Mg2 Pd3 Sn2 (R3m); r2SCAN+D3(BJ); V/N 18.1 Å³/atom
PdAuSn4 (P4/mmm); DFT-r2SCAN; V/N 24.0 Å³/atom
lead dichloride (P2_1/m); DFT-r2SCAN; V/N 29.8 Å³/atom [measured: PbCl2 (Pnma): volume 25.91 Å³/atom (diffraction)]
In1 Pd3 (Pm-3m), +1% uniaxial strain along [001]; TPSS; V/N 16.0 Å³/atom
GaBi (Fm-3m); DFT-r2SCAN; V/N 26.1 Å³/atom
LiSnGaF6 (P312); DFT-PBEsol; V/N 13.2 Å³/atom
S1 Se2 Te1 Zr2 (Pm), +0.8% uniaxial strain along [001]; rVV10; V/N 27.3 Å³/atom
Si3 Sn1 (Imm2), -0.8% uniaxial strain along [001]; DFT-r2SCAN; V/N 23.3 Å³/atom